DFT results

CaGaAlSe$_4$ (space group I$\bar{4}$)
functional: HSE06
heat of formation: -1.2 eV/atom

RbUO$_3$Cl (space group P2$_1$/m)
functional: HSE06
remark: relaxed again to a c axis 13% longer than its try's
Heyd–Scuseria–Ernzerhof (HSE06) bulk modulus B: 27 GPa
shear modulus calculated with the HSE06 hybrid functional: 10 GPa
elastic modulus E at the HSE06 level: 26 GPa

manganese(IV) selenite (space group P2$_1$/c)
functional: r²SCAN+U+rVV10
heat of formation: -1.2 eV/atom

Cs3AuPb4 (space group Pmmn)
functional: r²SCAN+rVV10
ρ: 6.78 g cm⁻³
signed distance to the hull of all other phases (positive above): -19 meV/atom
cohesive energy: 2.69 eV/atom

potassium acid sulfate (space group P2$_1$2$_1$2$_1$)
functional: G0W0@r²SCAN
minimum direct gap from r²SCAN-based G₀W₀: 9.48 eV
energy of the minimum direct gap above E$_g$ in r²SCAN-based G₀W₀: 0.00 eV

SnF2 (space group Fm-3m)
functional: r²SCANh
theoretical bandgap: 4.3 eV

Zr$_3$Ti$_2$PtSn$_3$ (space group P6$_3$/mcm)
functional: r2SCAN
ρ: 8.26 g cm⁻³
cohesive energy: 5.29 eV/atom
total DOS at the Fermi energy: 0.648 per eV per atom

ArCsZnCl$_3$ (space group Cc)
functional: HSE06
theoretical bandgap: 6.0 eV

Na$_2$MgGe (space group P6$_3$/mmc)
functional: PBE
magnetization M: 0.0 μB/atom

U$_2$BN$_2$ (space group Cmcm)
functional: r2SCAN
heat of formation: -1.3 eV/atom

CsPaS$_3$ (space group P6$_3$/mmc)
functional: HSE06
theoretical E$_g$ (direct): 2.07 eV

Cs2Hg3Te4 (space group Pbcn)
functional: r²SCAN+rVV10
atomic volume: 38 A^3/atom

Rb$_2$Pt$_3$S$_4$ (space group Fmmm)
functional: HSEsol
theoretical bandgap: 2.4 eV

Eu3(PO4)2 (space group R-3m)
functional: PBE
magnetization M: 1.6 μB/atom

Hf$_5$Zr$_4$C (space group P$\bar{3}$m1)
functional: r2SCAN
magnetization M: 0.0 μB/atom

Hg$_3$Te$_2$I$_2$ (space group Pmmn), ISPIN = 1
functional: r²SCAN+rVV10
ρ: 7.32 g cm⁻³
cohesive energy: 1.72 eV/atom
lab value: Hg3Te2I2 (monoclinic, C2/c): density = 7.508 g/cm³ (calculated from X-ray cell)

CaMoN$_2$ (space group P6$_3$/mmc)
functional: HSE06
theoretical bandgap: 0.5 eV

potassium hexahydridoplatinate(IV) (space group Fm$\bar{3}$m)
functional: PBE
ρ: 3.34 g cm⁻³
signed distance to the hull of all other phases (positive above): -85 meV/atom
cohesive energy: 2.73 eV/atom

TiPtAl$_2$ (space group Cmcm)
functional: r2SCAN
ρ: 7.68 g cm⁻³
signed distance to the hull of all other phases (positive above): 85 meV/atom
cohesive energy: 5.20 eV/atom
total DOS at the Fermi energy: 0.37 per eV per atom

TlAg$_2$CuTe$_2$ (space group C2/m)
functional: r²SCAN+rVV10
ρ: 8.20 g cm⁻³
signed distance to the hull of all other phases (positive above): 41 meV/atom
cohesive energy: 3.09 eV/atom

CoF$_2$·2H$_2$O (space group Imm2)
functional: constrained RPA (on PBEsol's bands without spin)
cRPA Hubbard U for the frontier d bands: 7.3 eV
on-site exchange interaction J of the frontier d bands in the constrained random-phase approximation: 0.62 eV
cRPA U/W ratio of the frontier d bands: 3.28
energy needed to transfer an electron from one ion to another, normalized by its orbitals' broadening from hopping: 9.03

shortite Na$_2$Ca$_2$(CO$_3$)$_3$
functional: HSE06
theoretical E$_g$ (direct): 6.57 eV
ρ: 2.60 g cm⁻³
signed distance to the hull of all other phases (positive above): -8 meV/atom
lab value: optical gap = 6.05 eV (powder, UV cutoff edge in diffuse reflectance), density = 2.61 g/cm³ (shortite, 298 K, X-ray)

Ba4Nb2O9 (space group P-3m1)
functional: HSE06
theoretical E$_g$ (direct): 4.60 eV
ρ: 5.77 g cm⁻³
signed distance to the hull of all other phases (positive above): 37 meV/atom

CrAuS2 (space group #166)
functional: r²SCAN+rVV10
ρ: 6.86 g cm⁻³
signed distance to the hull of all other phases (positive above): -60 meV/atom
cohesive energy: 4.17 eV/atom

strontium zirconium oxide (space group R$\bar{3}$c)
functional: r²SCAN, harmonic
min. optical phonon freq. at Γ (DFT-r2SCAN, neg. if imag.): -40 cm^-1
max. phonon frequency at q = 0 (r2SCAN, without NAC): 801 cm^-1
lowest cell-doubling phonon frequency (r2SCAN, negative if imaginary): 56 cm^-1
largest imaginary phonon frequency (r2SCAN, given as negative, 0 if none): -40 cm^-1
ω$_{max}$ (r2SCAN): 801 cm^-1

Cs$_2$KRhBr$_6$ (space group P2$_1$/c)
functional: PBE
ρ: 3.99 g cm⁻³
signed distance to the hull of all other phases (positive above): 9 meV/atom
cohesive energy: 2.88 eV/atom

Cs$_4$Pb$_5$ (space group P2$_1$)
functional: r2SCAN
atomic volume: 50 A^3/atom

Y$_3$Ni$_{11}$B$_4$ (space group P6/mmm)
functional: r2SCAN
ρ: 7.50 g cm⁻³
signed distance to the hull of all other phases (positive above): 21 meV/atom
cohesive energy: 5.37 eV/atom
total DOS at the Fermi energy: 0.54 per eV per atom

PbO (space group I4/mmm)
functional: rev-vdW-DF2
magnetization M: 0.0 μB/atom

Co5Ga3 (space group P4/mmm)
functional: r2SCAN
remark: the magnetic order is undecided
magnetization M: 0.7 μB/atom

La$_4$N$_2$S$_3$ (space group Pnnm)
functional: DD-r²SCANH with spin-orbit coupling
theoretical bandgap: 2.3 eV

silver monoxide (space group I4$_1$/amd)
functional: PBE
ρ: 7.72 g cm⁻³
signed distance to the hull of all other phases (positive above): 134 meV/atom
cohesive energy: 2.79 eV/atom
lab value: AgO (P21/c): density = 7.483 g/cm³ (298 K)